Computed values

Br5 Cl1 Cs2 Sn1 (No. 107) | LAK | computed smallest direct gap 2.130 eV
Mn4 Se2 Sn1 Te3 (No. 119) | DFT-PBEsol | density of states within about 0.2 eV of the Fermi level 0.513 states/eV per atom | spin polarisation near the Fermi level -38.48 % | largest spin moment on one atom 4.241 μB
Ba5 Mn5 O13 (No. 83), on the lattice of Sr5Mn5O13 | PBEsol+DMFT | largest lasting moment of a d shell in the paramagnet 3.791 μB | largest instantaneous moment of a d shell 3.898 μB
CaNi2Sb2 (I4/mmm) | DFT (r2SCAN) | density of states within about 0.2 eV of the Fermi level 0.463 states/eV per atom
Ag2HgSiS2Se2 (Fmm2) | DFT-PBEsol | volume 23.5 Å³/atom
Ga1 Ni2 Ti1 (No. 123) | BEEF-vdW | density of states within about 0.2 eV of the Fermi level 0.825 states/eV per atom | mean Fermi velocity 2.618 10⁵ m/s | shear modulus (Hill average) 48.80 GPa | Young's modulus (Hill average) 131.6 GPa | elastic constant C11 177.2 GPa | elastic constant C12 134.3 GPa
wurtzite ZnTe, +2% uniaxial strain along [11-20], other dimensions held | DFT (LDA) | mean electron mass 0.08 m_e; vs experiment: unstrained ZnTe (F-43m): electron mass = 0.13 m_e
Br5 Lu2 (No. 11), +3% uniaxial strain along [010] | OFR2 (remark: doubtful: the average over energy may be far from the value at the Fermi level itself, and can even change the other way) | density of states within about 0.4 eV of the Fermi level 0.372 states/eV per atom
Br4 Cl2 Cs2 Se1 (No. 139) | PET-OMat-S+D3(BJ) (machine-learned potential) | volume 33.7 Å³/atom
Ag1 S1 Se1 Y1 (No. 4) | MACE-MPA-0 (machine-learned potential) | shear modulus (Hill average) 27.07 GPa | Young's modulus (Hill average) 69.78 GPa | Poisson's ratio (Hill average) 0.289 | longitudinal speed of sound in a polycrystal 4.090 km/s | transverse speed of sound in a polycrystal 2.229 km/s | elastic Debye temperature 258.6 K
Hf2 In2 Mn1 S6 (No. 12) | PBEsol+DMFT | largest lasting moment of a d shell in the paramagnet 4.674 μB | largest instantaneous moment of a d shell 4.710 μB
AsOFCl2 (P21/c), at 4 GPa | r2SCAN+D3(BJ) | lattice constant a 8.454 Å | lattice constant b 5.604 Å | lattice constant c 8.502 Å | density 3.313 g/cm³ | mean distance to the nearest neighbour 1.823 Å | shortest distance from O to its first shell of neighbours 1.617 Å
Nb1 Ni5 (No. 12) | GAM | energy of formation -0.13 eV/atom
Ca2 Hf1 O4 (No. 139) | DFT-PBEsol (remark: without LO-TO splitting) | top optical phonon 658 cm-1
S1 W2 (No. 12) | DFT-PBEsol | density of states within about 0.4 eV of the Fermi level 0.549 states/eV per atom
Ba2 O8 Si3 (No. 4) | PET-OMAD-S (machine-learned potential) | volume 15.6 Å³/atom; vs experiment: volume = 15.67 Å³/atom (diffraction)